Crystal & Symmetry & System & Theory & Result & measured \\
\hline
cubic InAgMg₂ & Fm3̄m & - & r²SCAN & net spin moment 0.00 Bohr magnetons per atom & - \\
Co2MnSn & Fm-3m & - & r²SCAN & volume 13.2 Å3/atom & volume = 13.57 Å³/atom (diffraction) \\
orthorhombic In₃TlI₄ & Pmm2 & - & r²SCAN+rVV10 & conduction-band density of states effective mass 0.44 m₀; electron effective mass in the lightest direction 0.19 m₀; largest principal value of the conduction-band effective mass tensor 0.52 m₀; interband spacing to the next-higher band at the electron band edge 0.79 eV; valence-band DOS effective mass 0.58 m₀; smallest principal effective mass of holes 0.15 m₀ & - \\
CaBC & P-6m2 & wavelength: 633, thickness: 10 & GGA-PBEsol & CIELAB chroma 6; solar absorptance of a flat surface 53 %; light transmittance τv of a layer of thickness 10 nm under daylight illumination 65 %; hyperbolic bandwidth 0.00 eV; reflectance contrast between polarisations at 633 nm 14 points & - \\
monoclinic CuGe₂P₃ & Cc & - & r²SCAN & volume 19.1 Å3/atom & - \\
tetragonal CuSr₂LiH₆ & I4/m & spin-unpolarized & r²SCAN+rVV10 & theoretical density 3.91 g cm⁻³; crystal binding energy relative to isolated atoms 2.87 eV atom⁻¹ & - \\
SrBeF4 & Pna21 & - & r²SCAN & ε∞ 2.11; frequency of the lowest Γ-point optical mode 71 1/cm; maximum zone-center phonon frequency with LO-TO splitting 958 1/cm & - \\
AuF & Cmcm & - & r²SCAN & volume 15.2 Å3/atom & - \\